Simulation summary

MACE-MPA-0+D3(BJ) (machine-learned potential) gives triclinic C₁₈H₁₀Cl₂O₂S₂ (#2) (at 2 GPa) an average volume per atom of 10.6 Å^3/atom. Measurements on C18H10Cl2O2S2 (P-1) at ambient pressure find a volume of 11.20 Å³/atom (130 K, diffraction).

DFT (r2SCAN) gives monoclinic Mg₂AgGaTe₃Se (#9) a direction-averaged hole mass mh (harmonic mean) of 0.345 m0 and an E_rel (reference: Cm ordering, 67% unlike pairs) of 19.17 meV atom⁻¹.

WC gives tetragonal Pd₄NiAgSn₂ (#129) an electronic density of states near the Fermi level (within about 0.4 eV) of 0.581 states/eV per atom.

DFT (PBEsol) gives Na3CaYS4 (P-43m) (on the lattice of Na3CaYSe4) a mean nearest-neighbor separation of 2.791 Å and an average S-site bond length (5 nearest neighbors) of 2.816 Å.

SevenNet-l3i5+D3(BJ) (machine-learned potential) gives alpha-KrF₂ (#139) (at 4 GPa) (remark: without LO-TO splitting) a highest-frequency Γ mode without LO–TO splitting of 482 1/cm.

DFT (r2SCAN) predicts that tetragonal ZrNiGe₄ (#123) (+2% biaxial strain in the (001) plane) has a perpendicular strain ε⊥ along the (001) normal of -1.864 %.

DFT (r2SCAN) gives UO3 (P212121) (+3.6% shear strain between [100] and [010]) a static relative permittivity of 24.2.

PET-OMAD-S+D3(BJ) (machine-learned potential) gives monoclinic C₆N₆O₃ (#4) (at 4 GPa) an average volume per atom of 10.5 Å^3/atom.

DFT (r2SCAN) predicts that orthorhombic MnFePt₆Ni (#42) has a calculated electronic band gap of 0.00 eV.

DFT (r2SCAN) predicts that tetragonal MoRh₆Sn (#123) (-1% biaxial strain in the (001) plane) has a lattice constant a of 3.835 Å, a lattice constant c of 7.866 Å, a mass density of 11.94 g cm⁻³, a mean nearest-neighbor separation of 2.683 Å, a minimum first-shell distance around Mo of 2.673 Å and a maximum first-shell Mo–neighbour separation r_max of 2.712 Å.

r2SCAN+rVV10 gives Nb3MoN2 (P3m1) an electronic density of states near the Fermi level (within about 0.2 eV) of 0.511 states/eV per atom.

optB86b-vdW predicts that tetragonal W₈Pt (#139) has an electronic density of states near the Fermi level (within about 0.2 eV) of 0.804 states/eV per atom.

WC+SOC gives orthorhombic InAlPAs (#25) a calculated direct gap Eg,dir of 0.962 eV.

DFT (r2SCAN) predicts that monoclinic Sc₆As₄TeS (#12) (+2% uniaxial strain along [001], other dimensions held) has a mean nearest-neighbor separation of 2.689 Å, a minimum first-shell distance around As of 2.667 Å and a maximum first-shell As–neighbour separation r_max of 2.797 Å.

rev-vdW-DF2 gives rhombohedral Cr₃MnSe₈ (#166) (-4.5% biaxial strain in the (0001) plane) a lattice constant a of 6.612 Å, a lattice constant c of 18.63 Å, a mass density of 5.953 g cm⁻³, a mean nearest-neighbor separation of 2.448 Å, a minimum first-shell distance around Se of 2.444 Å and a maximum first-shell Se–neighbour separation r_max of 2.459 Å.

vdW-DF3-opt2 gives tetragonal Nb₃Ga₂ (#127) an electronic density of states near the Fermi level (within about 0.2 eV) of 0.418 states/eV per atom.